Compound	Space group	System	Functional	Remark	Result	measured
Mg₂SSe	P3m1	under 1 GPa	GGA-PBE	-	volume change -1.909 %	-
t-HfO₂	-	-	GW (G₀W₀@PBE)	-	computed bandgap 6.3 eV	HfO2 (phase not stated): band gap = 6.0 eV
Rb4PtPdF12	R-3m	-2.4% biaxial strain in the (0001) plane	GGA-PBE	-	energy relative to the unstrained structure 2.076 meV per atom; average in-plane normal stress (+ tensile, − compressive) -0.700 GPa	-
Ba₂SrTi₃O₉	Cm	under biaxial strain of +0.5% in the (001) plane	MACE-MPA-0+D3(BJ) (machine-learned potential)	-	energy relative to the unstrained structure 0.613 meV per atom; average in-plane normal stress (+ tensile, − compressive) 1.496 GPa	-
FeCoNi₂	F4̄3m	-	r²SCAN	doubtful: it includes the strain energy of another functional's geometry	ΔH_f 0.0 eV atom⁻¹	-
ZnHgTe₂	P4/mmm	-	PBEsol+D3(BJ)	-	DOS within ~0.2 eV of E_F 0.440 states/eV per atom; mean magnitude of the group velocity on the Fermi surface 7.991 10⁵ m/s	-
NbMoS₂Se₂	P6̄m2	under biaxial strain of +3% in the (0001) plane	rev-vdW-DF2	-	lattice strain perpendicular to the (0001) planes -1.364 %	-
Ga₂CS	P3m1	ε_biax = +3% in the (0001) plane, all other strains zero	PET-OMAD-S (machine-learned potential)	without LO-TO splitting	highest-frequency Γ mode without LO–TO splitting 606 1/cm	-
ZrTiO₄	P4̄m2	-	LDA	-	computed bandgap 2.3 eV	ZrTiO4 (alloy, Pbcn): band gap = 3.65 eV (diffuse reflectance at room temperature)
CoBr₂	-	sheet	GGA-PBEsol	-	DOS within ~0.2 eV of E_F 1.617 states/eV per atom; spin polarization near the Fermi level -89.79 %; maximum site-projected spin moment 2.361 μ_B	-
MgCdTe₂	P4̄m2	in the MgMnTe₂ lattice	r²SCAN	-	computed smallest direct gap 2.291 eV	-
ScAlN₂	R3̄m	-	GW (G₀W₀@PBEsol)	-	computed smallest direct gap 3.874 eV	-
Cu	Fm-3m	-	r2SCAN+D3(BJ)	-	average volume per atom 11 Å^3/atom	volume = 11.60 Å³/atom (diffraction)
corundum-type In₂O₃	-	-	GLLB-SC	-	computed smallest direct gap 2.707 eV	In2O3 (Ia-3): band gap = 2.93 eV (single crystal, photoelectron spectroscopy)
rutile GeO₂	-	-	GGA-PBEsol	-	computed bandgap 1.9 eV	band gap = 4.68 eV (rutile)
Ba₂GaSbO₆	P4/mmm	-	GGA-PBEsol	-	mass per unit volume 7.090 g cm⁻³; ⟨d_NN⟩ 2.139 Å; lattice constant a 4.009 Å; cell parameter along the c axis 8.192 Å; average distance from the Ga site to its 6 nearest neighbors 2.049 Å	-
Ag₅NiSn₂	Pmmn	-	GGA-PBEsol	-	average volume per atom 17 Å^3/atom	-
ScBAlN3	P3m1	-	LDA	-	average volume per atom 8 Å^3/atom	-
Zr3GeO8	C2/m	-	MACE-MPA-0 (machine-learned potential)	without LO-TO splitting	highest-frequency Γ mode without LO–TO splitting 736 1/cm	-
Pb₂TiSnO₆	R3m	-	GGA-PBE	-	lattice constant a 5.739 Å; cell parameter along the c axis 14.19 Å; mass per unit volume 8.334 g cm⁻³; ⟨d_NN⟩ 2.089 Å	-
LiAs	P6₃/mmc	-	SCAN	doubtful	DOS within ~0.2 eV of E_F 0.341 states/eV per atom	-
TiCo₂NiSi₂	Pmc2₁	-	PET-OMat-S (machine-learned potential)	-	ΔH_f -0.5 eV atom⁻¹	-
B2 CoAl	-	-	LDA	-	DOS within ~0.2 eV of E_F 0.413 states/eV per atom; mean magnitude of the group velocity on the Fermi surface 2.969 10⁵ m/s	-
TiSiO₄	C2	under biaxial strain of +0.5% in the (001) plane	rigid-ion Morse (force field)	-	average volume per atom 20 Å^3/atom	-
B1 InN	-	-	WC	-	average volume per atom 13 Å^3/atom	InN (P63mc): volume = 15.39 Å³/atom (diffraction)
Nb₃B₄	Immm	under biaxial strain of -1% in the (001) plane	GGA-PBE	-	lattice constant a 3.117 Å; cell length b 3.274 Å; cell parameter along the c axis 14.20 Å; mass per unit volume 7.383 g cm⁻³; ⟨d_NN⟩ 2.070 Å; shortest Nb–neighbor distance in the first coordination shell 2.370 Å	Nb3B4 (Immm): a = 3.137, b = 3.305, c = 14.82 Å (diffraction, on the paper's own axes); unstrained Nb3B4 (D7b, orthorhombic, Immm): density = 7.333 g/cm³ (calculated from the unit cell)
Ag₉InSn₂	P6̄m2	under biaxial strain of +2.4% in the (112̄0) plane	PET-OMat-S (machine-learned potential)	-	energy relative to the unstrained structure 5.629 meV per atom; average in-plane normal stress (+ tensile, − compressive) 1.981 GPa	-
In2GaAlSb4	P3m1	-1.2% biaxial strain in the (0001) plane	GGA-PBEsol	-	lowest optical phonon frequency at Γ (imaginary shown as negative) 25.22 1/cm	-
MgCdZnSe3	P3m1	-	GGA-PBEsol	-	ΔH_f -0.8 eV atom⁻¹	-
Pb₂SSe	-	sheet	GGA-PBE	doubtful	ionisation energy 4.3 eV	-
LaAuAl₃	I4mm	under 3 GPa	LDA	-	computed bandgap 0.0 eV	LaAuAl3 (I4mm) at ambient pressure: band gap = 0 eV (a metal, no gap)
PbZnS2	R-3m	-	LAK	-	harmonic average of the effective mass of holes over crystal directions 0.409 m_0	-